First-principles data

ZrCl₃ in P6₃/mcm / r²SCAN+rVV10 / lattice constant a: 6.343 Å / lattice constant c: 6.016 Å [experimental value: a = 6.38 Å (β-TiCl3 type, X-ray diffraction)]
rock-salt SmS in Fm-3m, 4f electrons in the valence / r²SCAN+U / lattice constant a: 6.000 Å [experimental value: a = 5.7 Å (diffraction)]
CdSb in Pbca / revTPSS / lattice constant a: 6.449 Å / lattice constant b: 8.312 Å / lattice constant c: 8.536 Å [experimental value: a = 6.47 Å (300 K, on the paper's own axes)]
hcp Dy in P63/mmc / PBE0 / lattice constant a: 3.620 Å / lattice constant c: 5.834 Å [experimental value: a = 3.591, c = 5.65 Å (hcp (α), 297 K)]
Er in P6₃/mmc / r²SCAN+D4 / lattice constant a: 3.544 Å / lattice constant c: 5.675 Å [experimental value: a = 3.559, c = 5.585 Å (hcp, 297 K)]
BiMnO3 in C2/c / PBE0 / lattice constant a: 9.590 Å / lattice constant b: 5.660 Å / lattice constant c: 9.898 Å / cell angle β: 111.43 degrees [experimental value: a = 9.552, b = 5.627, c = 9.878 Å (single crystal, 300 K, single-crystal X-ray diffraction, on the paper's own axes)]
marcasite-type OsSb₂ / revTPSS / lattice constant a: 5.963 Å / lattice constant b: 6.695 Å / lattice constant c: 3.186 Å [experimental value: a = 5.941, b = 6.687, c = 3.211 Å (diffraction, on the paper's own axes)]
stibnite Sb2S3 in Pnma / revTPSS / lattice constant a: 11.589 Å / lattice constant b: 3.835 Å / lattice constant c: 11.209 Å [experimental value: a = 11.282, b = 3.83, c = 11.225 Å (diffraction, on the paper's own axes)]
L21 Ni₂TiSn / MS2 / lattice constant a: 6.047 Å [experimental value: a = 6.09 Å (L2_1)]
Zr₅Sn₃ in P6₃/mcm / MS2 / lattice constant a: 8.472 Å / lattice constant c: 5.766 Å [experimental value: a = 8.461, c = 5.777 Å (hexagonal Mn5Si3-type, powder XRD Rietveld refinement)]
chalcostibite CuSbS2 in Pnma / revTPSS / lattice constant a: 6.024 Å / lattice constant b: 3.799 Å / lattice constant c: 14.237 Å [experimental value: a = 6.016, b = 3.797, c = 14.499 Å (diffraction, on the paper's own axes)]